Simulation summary

| compound | symmetry | case | functional | V/N [Å^3/atom] | experimental value |
|---|---|---|---|---|---|
| Cr3Si-type Nb₃Sb | - | - | r²SCAN | 18 | volume 18.19 Å³/atom (diffraction) |
| ZrTiMo₂Mg₂C₂ | P3m1, #156 | superlattice period 2 + 2 | PBEsol | 15 | - |